Simulation summary

Sr2RuNbO6 (space group P4/mbm) was studied in PBEsol, where its density of states N(E) averaged over approximately E_F ± 0.4 eV equals 0.290 states/eV per atom, its degree of spin polarisation around E_F equals -35.36 %, its highest spin magnetic moment among all atomic sites equals 0.847 μ_B and its ΔE vs. I4/m order equals 32.10 meV/atom.
Within PBE, an ultrathin sheet of LiSbSe2 (strained +2% along both in-plane axes) is found to have an ionization potential of 4.87 eV.
Al2DyLaO6 (space group R32, #155) was studied in PBEsol, where its lattice parameter a equals 5.311 angstrom, its c lattice constant equals 12.86 angstrom, its D_calc equals 7.157 g cm⁻³ and its ⟨d_NN⟩ equals 1.985 angstrom.
WMo2Pt6 (space group C2/m) (-0.8% uniaxial strain along [001]) was studied in SCAN, where its density of states N(E) averaged over approximately E_F ± 0.2 eV equals 0.518 states/eV per atom.
Within LDA, AlGaSb2 (space group P3m1, #156) (remark: without LO-TO splitting) is found to have an ω_max(Γ) of 324 cm⁻¹.
Within PBEsol, AlGaTa2 (space group Pmmm, #47) (ε_biax = -0.75% in the (001) plane) is found to have a V/N of 16.1 Å³ per atom.
Within PBE, Cu3Li (space group I4/mmm, #139) (ε_biax = -1% in the (110) plane) is found to have an out-of-plane strain normal to (110) of 0.830 %.
La2FeAlO6 (space group P4/mmm) was studied in TPSS (remark: doubtful), where its net magnetization equals 0.23 μ_B/atom.
When ScN (Fm-3m) is measured, the volume is 11.39 Å³/atom (diffraction). h-ScN (space group P63/mmc) was studied in revPBE, where its V/N equals 13.8 Å³ per atom.
AgPt7 (space group Fm-3m, #225) was studied in PBE (remark: doubtful: it includes the strain energy of another functional's geometry), where its E_form equals 0.02 eV/atom.
Within vdW-DF-cx, titanium orthosilicate (TiSiO4) (space group Pmma, #51) (ε_biax = +2.25% in the (001) plane) is found to have an electron band mass of 1.30 m_0.
In the lab, Si (Fd-3m) shows a shear modulus of 68.1 GPa (treated as isotropic solid), a Young's modulus of 162 GPa, a Poisson's ratio of 0.23 (substrate, approximate) and a Vickers hardness of 11.7 GPa (175 g load). Within GFN1-xTB (tight binding), hexagonal diamond Si (space group P63/mmc) is found to have an isotropic shear modulus μ (Hill approximation) of 44.86 GPa, an aggregate Young's modulus Y (VRH) of 114.0 GPa, a ΔE vs. the cubic diamond phase of 17.49 meV/atom, a Hill-averaged Poisson ratio of 0.271 and a Vickers hardness (empirical model) of 6.774 GPa.